Simulation summary

formula  symmetry  system  method  result  lab value
cubic Ta7Ir  Pm-3  -  DFT (r2SCAN)  cell parameter a 5.206 Å; density 17.17 g/cm^3; mean nearest-neighbour distance 2.660 Å  -
hexagonal Rh (metallic rhodium)  P6_3/mmc  under biaxial strain of +2% in the (0001) plane  DFT (r2SCAN)  cell parameter a 2.742 Å; unit cell dimension c 8.667 Å; density 12.12 g/cm^3; mean nearest-neighbour distance 2.683 Å; shortest Rh–neighbor distance in the first coordination shell 2.683 Å; longest Rh–X distance (X = first-shell neighbor) 2.742 Å  unstrained Rh (Fm-3m): density 12.41 g/cm³ (at STP)
trigonal Hf3PtSe8  P-3m1  under biaxial strain of -0.8% in the (0001) plane  r2SCAN+D3(BJ)  cell parameter a 3.707 Å; unit cell dimension c 24.23 Å; density 7.843 g/cm^3; mean nearest-neighbour distance 2.621 Å; shortest Pt–neighbor distance in the first coordination shell 2.508 Å; longest Pt–X distance (X = first-shell neighbor) 2.508 Å  -
MgCdSi2P4  I-4  -  DFT (r2SCAN)  cell parameter a 5.701 Å; unit cell dimension c 10.36 Å; density 3.125 g/cm^3; mean nearest-neighbour distance 2.329 Å  -
triclinic Hf2NbV5S12  P1  -  hybrid DFT (HSE06)  cell parameter a 7.587 Å; lattice parameter b 7.595 Å; unit cell dimension c 7.679 Å; density 4.568 g/cm^3; mean nearest-neighbour distance 2.336 Å; shortest Nb–neighbor distance in the first coordination shell 2.373 Å  -
rhombohedral RbBrF2  R-3m  under biaxial strain of -2.25% in the (0001) plane  DFT (r2SCAN)  cell parameter a 4.513 Å; unit cell dimension c 18.11 Å; density 3.173 g/cm^3; mean nearest-neighbour distance 2.185 Å; shortest Rb–neighbor distance in the first coordination shell 2.805 Å; longest Rb–X distance (X = first-shell neighbor) 2.805 Å  -
CaRu2Ga3  P6/mmm  -  DFT (r2SCAN)  cell parameter a 5.509 Å; unit cell dimension c 3.971 Å; density 7.180 g/cm^3; mean nearest-neighbour distance 2.650 Å  -
orthorhombic Zr3NiN  Cmcm  -  DFT (r2SCAN)  cell parameter a 3.310 Å; lattice parameter b 11.10 Å; unit cell dimension c 8.795 Å; density 7.123 g/cm^3; mean nearest-neighbour distance 2.355 Å  -
SnSi3  P3m1  -  DFT (r2SCAN)  cell parameter a 4.025 Å; unit cell dimension c 6.687 Å; density 3.592 g/cm^3; mean nearest-neighbour distance 2.421 Å; shortest Sn–neighbor distance in the first coordination shell 2.527 Å; longest Sn–X distance (X = first-shell neighbor) 2.606 Å  -
tetragonal Cu2GaAlSe4  I-42m  -  DFT (r2SCAN)  cell parameter a 5.542 Å; unit cell dimension c 11.29 Å; density 5.167 g/cm^3; mean nearest-neighbour distance 2.408 Å  -
B6P  R-3m  at 15 GPa  DFT (PBEsol)  cell parameter a 5.854 Å; unit cell dimension c 11.48 Å; density 2.802 g/cm^3; mean nearest-neighbour distance 1.721 Å; shortest P–neighbor distance in the first coordination shell 1.867 Å; longest P–X distance (X = first-shell neighbor) 1.867 Å  B6P (rhombohedral, R-3m) at ambient pressure: a = 5.992, c = 11.861 Å (ceramic, hexagonal setting, powder X-ray diffraction); B6P (boron carbide type, R-3m) at ambient pressure: density 2.597 g/cm³ (300 K, X-ray)
monoclinic Si (elemental silicon)  C2/m  at a pressure of 0.5 GPa  DFT (r2SCAN)  cell parameter a 13.80 Å; lattice parameter b 3.839 Å; unit cell dimension c 6.323 Å; density 2.244 g/cm^3; mean nearest-neighbour distance 2.334 Å; shortest Si–neighbor distance in the first coordination shell 2.312 Å  Si (α) at ambient pressure: density 2.33 g/cm³ (298 K)
monoclinic InAlSTe  Pm  under biaxial strain of +0.5% in the (001) plane  DFT (PBEsol)  cell parameter a 4.712 Å; lattice parameter b 4.060 Å; unit cell dimension c 10.75 Å; density 4.868 g/cm^3; mean nearest-neighbour distance 2.545 Å; shortest Al–neighbor distance in the first coordination shell 2.302 Å  -
monoclinic Fe6Co4NiPd  C2/m  -  DFT (PBEsol)  cell parameter a 7.722 Å; lattice parameter b 6.191 Å; unit cell dimension c 6.056 Å; density 8.903 g/cm^3; mean nearest-neighbour distance 2.432 Å; conventional-cell β 108.5 degrees  -
orthorhombic TaNbBi2  Pmm2  -  DFT (r2SCAN)  cell parameter a 3.817 Å; lattice parameter b 3.818 Å; unit cell dimension c 12.59 Å; density 12.52 g/cm^3; mean nearest-neighbour distance 2.870 Å; shortest Nb–neighbor distance in the first coordination shell 2.873 Å  -
NaCd2GaS4  I-42m  -  DFT (r2SCAN)  cell parameter a 6.085 Å; unit cell dimension c 10.46 Å; density 3.822 g/cm^3; mean nearest-neighbour distance 2.401 Å; average nearest-neighbor distance around S (CN = 4) 2.526 Å  -
monoclinic GaAl2B2N5  Cm  -  hybrid DFT (HSE06)  cell parameter a 14.93 Å; lattice parameter b 2.871 Å; unit cell dimension c 4.170 Å; density 4.166 g/cm^3; mean nearest-neighbour distance 1.684 Å; conventional-cell β 106.2 degrees  -
tetragonal In4As2PSb  I-4  under biaxial strain of +2% in the (001) plane  DFT (r2SCAN)  cell parameter a 6.294 Å; unit cell dimension c 12.06 Å; density 5.298 g/cm^3; mean nearest-neighbour distance 2.648 Å; shortest In–neighbor distance in the first coordination shell 2.607 Å; longest In–X distance (X = first-shell neighbor) 2.809 Å  -
monoclinic Cu2Sc2STe3  C2  under biaxial strain of +1.5% in the (100) plane  DFT (r2SCAN)  cell parameter a 13.64 Å; lattice parameter b 4.493 Å; unit cell dimension c 6.531 Å; density 5.508 g/cm^3; mean nearest-neighbour distance 2.464 Å; shortest S–neighbor distance in the first coordination shell 2.262 Å  -
Sb2SeTe2  C2/m  -  r2SCAN+D3(BJ)  cell parameter a 7.270 Å; lattice parameter b 4.194 Å; unit cell dimension c 10.43 Å; density 6.202 g/cm^3; mean nearest-neighbour distance 2.981 Å; average nearest-neighbor distance around Sb (CN = 6) 2.991 Å  -
L12 Pt3In  Pm-3m  -0.8% biaxial strain in the (111) plane  DFT (r2SCAN)  cell parameter a 4.003 Å; density 18.12 g/cm^3; mean nearest-neighbour distance 2.816 Å; shortest In–neighbor distance in the first coordination shell 2.816 Å; longest In–X distance (X = first-shell neighbor) 2.846 Å; strain along the (111) plane normal 0.785 %  unstrained Pt3In (L1_2, Pm-3m): a = 3.992 Å; unstrained Pt3In (yixunite, Pm-3m): density 18.33 g/cm³ (given as specific gravity)
monoclinic Cs4AuCuAs2  C2/m  -1.5% uniaxial strain parallel to [100]  DFT (r2SCAN)  cell parameter a 7.678 Å; lattice parameter b 11.23 Å; unit cell dimension c 6.644 Å; density 5.463 g/cm^3; mean nearest-neighbour distance 2.995 Å; shortest As–neighbor distance in the first coordination shell 2.321 Å  -
tetragonal OsGa3  P4_2/mnm  -  DFT (r2SCAN)  cell parameter a 6.483 Å; unit cell dimension c 6.788 Å; density 9.298 g/cm^3; mean nearest-neighbour distance 2.454 Å; shortest Os–neighbor distance in the first coordination shell 2.433 Å; longest Os–X distance (X = first-shell neighbor) 2.953 Å  -
triclinic Se5S3  P1  at a pressure of 2 GPa  HSE06+D3  cell parameter a 5.253 Å; lattice parameter b 6.744 Å; unit cell dimension c 6.742 Å; density 4.018 g/cm^3; mean nearest-neighbour distance 2.159 Å; shortest S–neighbor distance in the first coordination shell 2.123 Å  -